Computed values

compound  space group  case  measured  theory  volume [Å³ per atom]
GeBiSb₃S₇  P3m1  at p = 1 GPa  -  rVV10  24.2
ordered Sc₀.₅In₀.₅N  Cm  -  -  PBEsol  11.9
pyrochlore bismuth stannate  -  -  -  r2SCAN  13.7
ordered Mg₀.₅Zn₀.₅O  R3̄m  uniaxial [112̄0] strain of +1%  -  PBEsol+D3  9.5
fcc lithium  -  -  volume 21.35 Å³/atom (diffraction)  MEAM (force field)  21.3
LiBiHfPbO₆  F4̄3m  at p = 9 GPa  -  LDA  12.9
NaGa4  I4/mmm  -  volume 20.17 Å³/atom (diffraction)  PET-OMat-S (machine-learned potential)  20.8
ordered Si₀.₅Ge₀.₅  P3m1  +1.2% (0001) biaxial strain  -  LAK  22.6
NbRuS₄  P2₁/c  at p = 5 GPa  -  PBEsol  15.9
CuZnS₂  Pmc2₁  -  -  PBE  19.0
ZnGePAs  R3m  -  -  LDA  20.7
SrRh₃Co₃As₄  P6̄m2  -  -  PBE  15.2